First-principles data

According to DFT-LDA, tetragonal LaAlO3 (I4/mcm) (strained +4.5% in shear between [110] and [001]) has a computed band gap of 3.5 eV. Experiment gives unstrained LaAlO3 (R-3c) a band gap of 5.6 eV (single crystal, optical measurement).
At the PBE0@PBE level, trigonal ordered GaP0.5As0.5 (P3m1) ((0001)-plane biaxial strain: -1.5%) shows a computed band gap of 2.3 eV. Measurements on unstrained GaP0.5As0.5 (alloy, F-43m) find a band gap of 2.0 eV (300 K).
At the r²SCAN level, tetragonal ScGaIn2N4 (P-42m) shows a computed band gap of 1.7 eV.
According to DFT-LDA, tetragonal HfTiV4H8 (I-4) (under 16 GPa pressure) has a computed band gap of 0.0 eV.
According to HSE06@PBE, trigonal ZrSiC2 (P3m1) has a computed band gap of 1.6 eV.
According to BLYP, orthorhombic ordered HgS0.5Se0.5 (Amm2) has a computed band gap of 0.0 eV.
At the AM05 level, C15 HfNi2 shows a computed band gap of 0.0 eV.
According to HSE03, monoclinic K2Na2H4SeS3 (Cm) (strained +4.5% in shear between [100] and [010]) has a computed band gap of 3.7 eV.
According to GFN1-xTB (tight binding), trigonal NbMoS4 (P-3m1) ((0001) plane strained biaxially by +1.6%, remaining dimensions unchanged) (remark: doubtful: it relaxed to a cell whose proportions differ from the given one's by over 8%) has a computed band gap of 0.0 eV.
According to HSE, monoclinic CuZnO2 (P2_1/m) has a computed band gap of 0.0 eV.
According to r²SCAN, orthorhombic InTaO4 (Cmmm) ((100)-plane biaxial strain: -1%) has a computed band gap of 2.9 eV.
At the GGA-PBE level, rhombohedral Ti4CN3 (R-3m) ((0001)-plane biaxial strain: -3%) shows a computed band gap of 0.0 eV.
At the HSE06@PBE level, orthorhombic ordered Ga0.875Al0.125Sb (Pmm2) ((001)-plane biaxial strain: -2.4%) shows a computed band gap of 0.9 eV.
According to GGA-PBE, RuCo11 (Pmm2) (-3% biaxial strain in the (001) plane) has a computed band gap of 0.0 eV.
At the HSE06@PBE level, ZnTe (F-43m) shows a computed band gap of 2.1 eV. As measured, it has a band gap of 2.25 eV (zinc blende).
At the GGA-PBEsol level, tetragonal ScPb2SbO6 (P4/mmm) (P4/mmm-ordered, unlike-pair fraction 33%) shows a computed band gap of 1.3 eV.
At the GGA-PBE level, Ba2ZrTiO6 (P4/mmm) (started as Pmm2) shows a computed band gap of 2.2 eV. In the lab, Ba2ZrTiO6 (alloy, Pm-3m) shows a band gap of 3.3 eV (diffuse reflectance).
According to r²SCAN, Hf3Mo2CrN6 (P3m1) (remark: not the ground state) has a computed band gap of 0.0 eV.
At the r2SCANh level, orthorhombic ordered Hf0.5Zr0.5O2 (Pban) ((100)-plane biaxial strain: +2%) shows a computed band gap of 5.6 eV.
At the LDA (VWN) level, rock-salt BaTe (Fm-3m) shows a computed band gap of 1.5 eV.
According to GGA-PBE, orthorhombic Rb2Au2I3Cl3 (Fmm2) (constrained to the Cs2Au2I3Cl3 lattice) has a computed band gap of 0.6 eV.
At the HSE06@PBE level, orthorhombic Nb2O5 (Pmm2) ((010)-plane biaxial strain: +1%) shows a computed band gap of 3.3 eV. In experiments on Nb2O5 (phase not stated), the band gap is 3.4 eV (n-type).
At the HSE06@PBE level, tetragonal AgO4I (I-42m) ((001)-plane biaxial strain: +0.8%) shows a computed band gap of 1.7 eV. When unstrained AgO4I (I41/a) is measured, the band gap is 1.69 eV (direct).
At the RPBE level, trigonal InGaAsSb (P3m1) ((10-10)-plane biaxial strain: +0.8%) shows a computed band gap of 0.0 eV.
According to DFT-LDA, orthorhombic CuCl2 (Pnnm) ((010)-plane biaxial strain: -3%) has a computed band gap of 0.0 eV.
At the vdW-DF-cx level, Ti3MoSi4 (Pmmm) shows a computed band gap of 0.0 eV.
At the HSE level, rhombohedral FeInO3 (R32) (under 4 GPa pressure) shows a computed band gap of 3.7 eV.
According to GGA-PBE, V2O5 (I4/mmm) (at 5 GPa) has a computed band gap of 0.0 eV. Experimentally, V2O5 (orthorhombic alpha-V2O5, Pmmn) at ambient pressure has an optical gap of 2.47 eV (powder, UV-Vis absorption).
According to RPBE, orthorhombic Sb2TiScO6 (Pmm2) has a computed band gap of 0.0 eV.
At the GGA-PBE level, rutile TiO2 (P4_2/mnm) ((001) plane strained biaxially by -3%, remaining dimensions unchanged) shows a computed band gap of 2.0 eV. In experiments on unstrained TiO2 (rutile, P42/mnm), the band gap is 3.0 eV (bulk).
According to HSEsol, Pb2ZrTiO6 (Pmm2) has a computed band gap of 3.4 eV.
According to r²SCAN, orthorhombic AuSi2N3 (Cmc2_1) ((100)-plane biaxial strain: +2.4%) has a computed band gap of 2.0 eV.